Computed values

According to PET-OMAD-S (machine-learned potential), Sc2MoO6 (I-42m) has a volume of 12.0 Å³/atom.
According to PET-OMat-S (machine-learned potential), B19 TiAu (Pmma) (+0.75% uniaxial strain along [010]) has a volume of 17.2 Å³/atom. In experiments on unstrained TiAu (Pm-3m), the volume is 17.23 Å³/atom (diffraction).
According to DFT-PBEsol, Ag2CdSnS2Se2 (Aem2) has a volume of 25.7 Å³/atom.
At the WC level, CdZnSeTe (R3m) shows a volume of 27.9 Å³/atom.
At the DFT-PBEsol level, RhPd5 (Cmmm) shows a volume of 14.4 Å³/atom.
At the EAM (force field) level, Ti4W5 (P-3m1) shows a volume of 16.6 Å³/atom.
At the MACE-MPA-0 (machine-learned potential) level, NiPdSi2 (Pmc21) shows a volume of 13.4 Å³/atom.
At the DFT-PBEsol level, Hf4RhCu (Cmmm) shows a volume of 18.1 Å³/atom.
According to PET-OMat-S (machine-learned potential), Zr2AgNi3In2 (P-4m2) (+1.5% [001] uniaxial strain) has a volume of 16.7 Å³/atom.
At the DFT-PBEsol level, Na2UO4 (Cmmm) shows a volume of 16.2 Å³/atom. As measured, Na2UO4 (Pccn) has a volume of 14.49 Å³/atom (diffraction).
At the HSE06+D3(BJ) level, C12H12O4 (C2/m) (at p = 3 GPa) shows a volume of 7.6 Å³/atom. As measured, C12H12O4 (C2/m) at ambient pressure has a volume of 9.20 Å³/atom (293 K, diffraction).
According to CHGNet 0.3.0 (machine-learned potential), ScTaO4 (P21) has a volume of 11.2 Å³/atom.
According to WC, AgAlS2 (P42/m) (remark: doubtful: it relaxed to a cell whose proportions differ from the given one's by over 8%) has a volume of 24.4 Å³/atom. Measurements on AgAlS2 (P3m1) find a volume of 18.14 Å³/atom (diffraction).
According to HSE06+D3, C5H5FBrN (P21/m) (at p = 6 GPa) has a volume of 9.4 Å³/atom.
At the MACE-MPA-0 (machine-learned potential) level, Ga2AlN3 (Cm) (Cm configuration, 44% heteroatomic pairs) shows a volume of 11.4 Å³/atom.
According to MACE-MPA-0 (machine-learned potential), WAlO4 (Cmmm) ((001)-plane biaxial strain: -0.75%) (remark: doubtful: it relaxed to a cell whose proportions differ from the given one's by over 8%) has a volume of 10.6 Å³/atom. In the lab, unstrained WAlO4 (C2/m) shows a volume of 9.78 Å³/atom (diffraction).
At the SevenNet-l3i5 (machine-learned potential) level, Sc6SnGeSe4 (C2/m) shows a volume of 21.4 Å³/atom.
At the DFT-PBEsol level, In3B2Sb5 (I-4m2) shows a volume of 27.1 Å³/atom.
According to DFT-r2SCAN, ZnSiP2 (Aem2) has a volume of 19.0 Å³/atom.
According to DFT-r2SCAN, MnTiBr6 (R-3) has a volume of 27.2 Å³/atom.
According to DFT-HSE06, Sc3Ni2Hg (P4/mmm) has a volume of 17.6 Å³/atom.
According to MS-PBEl, MgZr3C (Pm-3m) has a volume of 19.5 Å³/atom.
According to DFT-r2SCAN, Pb2Cd2SSe3 (P3m1) has a volume of 32.6 Å³/atom.
At the HSEsol level, Sr4CaHg (P4/mmm) shows a volume of 44.3 Å³/atom.
According to DFT-PBEsol, Cu8In2Sb (C2/m) has a volume of 14.6 Å³/atom.
At the r2SCAN+D3(BJ) level, Ge3SeS5 (R3) shows a volume of 20.2 Å³/atom.
According to PET-OMat-S (machine-learned potential), VCo6Ge (P4/mmm) ((001)-plane biaxial strain: -1.5%) has a volume of 11.1 Å³/atom.
According to DFT-PBEsol, LaSc2ZnN (P4/mmm) has a volume of 19.5 Å³/atom.
At the MACE-MPA-0 (machine-learned potential) level, AgInTe2 (P3m1) (+0.8% biaxial strain in the (0001) plane) shows a volume of 35.6 Å³/atom. In experiments on unstrained AgInTe2 (I-42d), the volume is 33.02 Å³/atom (diffraction).
According to DFT-PBEsol, KNaCdSnS4 (I-4) (I-4 configuration, 100% heteroatomic pairs) has a volume of 26.2 Å³/atom.
According to PET-OMAD-S+D3(BJ) (machine-learned potential), Ga7AlTeSe7 (P3m1) has a volume of 23.6 Å³/atom.
At the DFT-r2SCAN level, Ta3HfO8 (P2/c) shows a volume of 10.3 Å³/atom.